Computed values

Task: estimate the HSEsol result for 3R-copper(I) aluminate.
Answer: calculated E_g^dir 3.925 eV

Q: What does DFT (PBEsol) give for CuPt-type AgPt?
A: The density of electronic states g(E) within roughly 0.2 eV on either side of the Fermi level is 0.388 states/eV per atom, the avg. Fermi velocity v_F is 8.504 10⁵ m/s, the orientationally averaged unscreened plasma frequency is 7.004 eV, the in-plane Drude plasma frequency is 7.656 eV, the unscreened plasma frequency along c is 5.470 eV and the orientation-averaged ρλ product is 8.745 10⁻¹⁶ Ω m².

Q: What does AM05 give for wurtzite cadmium(II) selenide [P63mc, no. 186]?
A: The average volume per atom is 28 Å³/atom.
When it is measured, the volume is 28.05 Å³/atom (diffraction).

Q: What does r2SCAN meta-GGA give for sodium hexafluoroantimonate(V) [Fm-3m, no. 225]?
A: The electron effective mass m* is 0.89 m_e.

Task: estimate the r2SCAN meta-GGA result for Na3Se4V [I-43m, no. 217].
Answer: heat of formation -1.1 eV/atom

Q: What does r2SCAN meta-GGA give for Cd2LiP2 [I4/mmm, no. 139] (cell parameters taken from LiCu2P2)?
A: The density of electronic states g(E) within roughly 0.2 eV on either side of the Fermi level is 0.331 states/eV per atom, the orientationally averaged unscreened plasma frequency is 5.190 eV, the in-plane Drude plasma frequency is 3.852 eV, the unscreened plasma frequency along c is 7.151 eV, the orientation-averaged ρλ product is 13.98 10⁻¹⁶ Ω m² and the product of resistivity and electron mean free path in the ab plane is 23.90 10⁻¹⁶ Ω m².

Task: estimate the SevenNet-0 (machine-learned potential) result for AsBaCu [P-6m2, no. 187].
Answer: bulk modulus 49 GPa

Q: What does r2SCAN meta-GGA give for N2TiZr [P4/mmm, no. 123] (superlattice with 1/1 periodicity)?
A: The phonon-limited basal-plane resistivity at room temperature is 28.18 μΩ·cm, the phonon resistivity ρ_ph parallel to c at room temperature is 22.48 μΩ·cm, the λ_e-ph is 1.091 and the electronic mean free path ℓ at room temperature is 2.685 nm.

Task: estimate the PET-OMAD-S (machine-learned potential) result for ruthenium diselenide [Pa-3, no. 205].
Answer: average volume per atom 17 Å³/atom
Experimentally, it has a volume of 17.41 Å³/atom (diffraction).

Q: What does AM05 give for CHfNTi [P4/mmm, no. 123]?
A: The density of electronic states g(E) within roughly 0.2 eV on either side of the Fermi level is 0.280 states/eV per atom and the avg. Fermi velocity v_F is 6.924 10⁵ m/s.

Task: estimate the LAK result for MgO [Fm-3m] (-1.2% biaxial strain in the (111) plane).
Answer: calculated E_g^dir 6.119 eV
When unstrained MgO (Fm-3m) is measured, the band gap is 7.8 eV (direct).

Task: estimate the DFT (PBE) result for rock-salt LaS [Fm-3m] (-2.4% biaxial strain in the (001) plane).
Answer: lowest Γ-point phonon frequency excluding acoustic modes (imaginary reported as negative) 241.6 cm⁻¹

Task: estimate the DFT (PBEsol) result for NaCl-type scandium monoantimonide (remark: doubtful).
Answer: bulk resistivity at room temperature 15 μΩ·cm

Task: estimate the PET-MAD-S 1.6+D3(BJ) (machine-learned potential) result for 2H-CuInO2 [P63/mmc].
Answer: average volume per atom 14 Å³/atom
As measured, CuInO2 (R-3m) has a volume of 13.60 Å³/atom (diffraction).

Q: What does DFT (PBE) give for nickeline (nickel monoarsenide)?
A: The density of electronic states g(E) within roughly 0.2 eV on either side of the Fermi level is 0.560 states/eV per atom.

Task: estimate the DFT (PBEsol) result for diberyllium carbide [Fm-3m, no. 225] ((001) plane strained biaxially by -1.6%).
Answer: average volume per atom 6 Å³/atom
In experiments on unstrained Be2C (Fm-3m), the volume is 6.77 Å³/atom (diffraction).